Calculated properties

| Formula | Space group | Functional | Remark | Formation enthalpy [eV atom⁻¹] | measured |
|---|---|---|---|---|---|
| trigonal WMoS<sub>2</sub>Se<sub>2</sub> | P3m1, trigonal | vdW-DF2 | doubtful: it includes the strain energy of another functional's geometry | -0.59 | - |
| orthorhombic HfNb<sub>5</sub>Ti<sub>4</sub>Si<sub>6</sub> | Amm2, orthorhombic | DFT (PBEsol) | doubtful: it includes the strain energy of another functional's geometry | -0.77 | - |
| α-Si<sub>3</sub>N<sub>4</sub> | P31c, trigonal | r2SCAN meta-GGA | - | -1.28 | formation enthalpy = -828.9 kJ/mol (α) |
| rhombohedral Li<sub>3</sub>In<sub>2</sub> | R-3m, rhombohedral | LAK | - | -0.34 | formation enthalpy = -130.5 kJ/mol (298 K, solution calorimetry in liquid tin) |
| hexagonal SrGa<sub>2</sub> | P6/mmm, hexagonal | SevenNet-0 (machine-learned potential) | - | -0.49 | - |
| orthorhombic MgZnCu | Imma, orthorhombic | DFT (PBEsol) | doubtful: it includes the strain energy of another functional's geometry | -0.20 | - |
| HfNbO4 | P-4m2 | DFT (PBEsol) | - | -2.97 | - |
| trigonal Zn<sub>6</sub>S<sub>2</sub>Se<sub>3</sub>Te | P3m1, trigonal | DFT (PBEsol) | - | -0.63 | - |
| monoclinic In<sub>6</sub>P<sub>5</sub>As | Cm, monoclinic | r²SCAN+D3(BJ) | doubtful: it includes the strain energy of another functional's geometry | -0.37 | - |
| tetragonal CsRe<sub>2</sub>P<sub>2</sub> | I4/mmm, tetragonal | DFT (PBEsol) | - | -0.25 | - |
| monoclinic YNbO<sub>4</sub> | P2<sub>1</sub>, monoclinic | DFT (PBEsol) | doubtful: it includes the strain energy of another functional's geometry | -3.16 | - |
| tetragonal RbSr<sub>3</sub>AsSe<sub>2</sub> | P4/mmm, tetragonal | DFT (PBEsol) | - | -1.29 | - |
| Al2PAs | Pmm2 | PET-OMAD-S (machine-learned potential) | - | -0.50 | - |
| CdHgZn2Te4 | Cm | PET-MAD-S 1.6 (machine-learned potential) | - | -0.48 | - |
| trigonal ZrMoTeO<sub>8</sub> | P3m1, trigonal | r2SCAN meta-GGA | doubtful: it includes the strain energy of another functional's geometry | -2.08 | - |
| Nb2SSeTe2 | P3m1 | rev-vdW-DF2 | - | -0.71 | - |
| orthorhombic CoNiCuAl<sub>3</sub> | Cmcm, orthorhombic | SevenNet-0 (machine-learned potential) | doubtful: it relaxed to a cell whose proportions differ from the given one's by over 8% | -0.40 | - |
| trigonal Ag<sub>2</sub>AuCl<sub>3</sub> | P-3m1, trigonal | DFT (PBEsol) | - | -0.20 | - |
| monoclinic HfSiO<sub>4</sub> | P2<sub>1</sub>/c, monoclinic | SevenNet-l3i5 (machine-learned potential) | - | -2.95 | HfSiO4 (hafnon (zircon structure), I41/amd): formation enthalpy = -2050.6 kJ/mol, or -3.5422 eV/atom (298 K, drop solution calorimetry) |
| PdNiSi2 | P21/m | DFT (PBE) | - | -0.50 | - |
| rhombohedral Ca<sub>3</sub>LuNiO<sub>6</sub> | R-3c, rhombohedral | PBE+U | - | -2.94 | - |
| tetragonal BaSrHfTiO<sub>6</sub> | P4/nmm, tetragonal | DFT (PBEsol) | - | -3.30 | - |
| hexagonal Pd<sub>2</sub>SeTe | P-6m2, hexagonal | PET-OMAD-S (machine-learned potential) | - | -0.32 | - |
| orthorhombic PtPd<sub>2</sub>GaAl<sub>2</sub> | Cmmm, orthorhombic | PET-OMat-S (machine-learned potential) | - | -0.77 | - |